DFT results

When BiIO₄ [Pca2₁] (geometry from r2SCAN plus rVV10 nonlocal correlation) is calculated with HLE17, the calculated Eg (direct) is 3.05 eV.
We ran mBJ on Cl₂NbS₂ [C2/m] (geometry from r2SCAN plus rVV10 nonlocal correlation) and found that its calculated Eg (direct) is 1.84 eV.
When Cu4O3 [I41/amd] is calculated with vdW-DF2, the calculated Eg (direct) is 0.28 eV. Experimentally, Cu4O3 (paramelaconite, I41/amd) has a smallest direct gap of 1.37 eV (film, 300 K, UV-Vis-NIR transmission and reflectance).
When Ag₂BaS₄Sn [I222] (r2SCAN-optimized structure) is calculated with B3LYP, the calculated Eg (direct) is 2.32 eV.
When chalcopyrite AgAlSe₂ is calculated with vdW-DF-cx, the calculated Eg (direct) is 1.12 eV. When it is measured, the band gap is 2.55 eV (chalcopyrite).
We ran B3LYP on filled skutterudite CeOs₄P₁₂ and found that its calculated Eg (direct) is 0.63 eV. Measurements on it find an optical gap of 0.3 eV (filled skutterudite, optical).
We ran DFT-PBEsol on cubic BaF₂ and found that its calculated Eg (direct) is 6.95 eV. Experimentally, it has a smallest direct gap of 11.0 eV (fluorite, single crystal, Γ15-Γ1 interband transition, above exciton peak, reflection spectra).
We ran r²SCAN+rVV10 on B₈Na₂O₁₃ [P2₁/c] and found that its calculated Eg (direct) is 6.17 eV.
We ran hybrid DFT (HSE06) on CsHgSe₃Y [Cmcm] and found that its calculated Eg (direct) is 2.33 eV. Experimentally, it has a band gap of 2.54 eV (orthorhombic, single crystal, (001) face, measured on (001) crystal face).
We ran HSE06+D3 on Eu₃Fe₅O₁₂ garnet and found that its calculated Eg (direct) is 3.01 eV.
We ran r²SCANh on K2EuSiSe5 [P21/c] (on the r2SCAN+rVV10 structure) and found that its calculated Eg (direct) is 1.29 eV. In experiments on it, the band gap is 2.0 eV (monoclinic).
We ran HSE06, corrected for spin-orbit coupling on ISbTe [C2/m] and found that its calculated Eg (direct) is 1.43 eV.
We ran DFT (r2SCAN) on EuO₄P [P2₁/c] and found that its calculated Eg (direct) is 0.37 eV.
When CrCl3 [C2/m] is calculated with HSEsol, the calculated Eg (direct) is 4.02 eV. Experiment gives CrCl3 (C2/m) an optical gap of 3.1 eV (monoclinic layered, optical transmission).
We ran PBE0 on cubic AsGa and found that its calculated Eg (direct) is 1.88 eV. In experiments on AsGa (F-43m), the band gap is 1.43 eV (sphalerite, at Γ).
We ran B3LYP on B₃KO₉Zn₄ [P2/c] (r2SCAN-optimized structure) and found that its calculated Eg (direct) is 5.09 eV.
We ran PBE0 on Ba₂BiFeS₅ [Pnma] and found that its calculated Eg (direct) is 3.07 eV. As measured, it has a band gap of 1.28 eV (orthorhombic Pnma, powder, UV-vis-NIR absorption).
When rock-salt SrTe [Fm-3m] (on the r2SCAN+rVV10 structure) is calculated with evGW0, the calculated Eg (direct) is 4.30 eV. In the lab, it shows a smallest direct gap of 3.6 eV (optical spectroscopy).
We ran G₀W₀@r²SCAN on orthorhombic Ca₂Ge (r2SCAN-optimized structure) and found that its calculated Eg (direct) is 1.05 eV.
We ran DFT (LDA) on Tl2Hg3S4 [C2/c] and found that its calculated Eg (direct) is 1.48 eV.
When PRbSe₆ [Pca2₁] is calculated with r²SCANh, the calculated Eg (direct) is 2.75 eV.
We ran r²SCAN0 on Sn2Ta2O7 [Fd-3m] and found that its calculated Eg (direct) is 3.33 eV.
When B₃Cd₄GdO₁₀ [Cm] is calculated with PBE0, the calculated Eg (direct) is 4.49 eV.
When vacancy-ordered double perovskite Cs2SnBr6 [Fm-3m] (on the r2SCAN+rVV10 structure) is calculated with evGW0, the calculated Eg (direct) is 3.87 eV.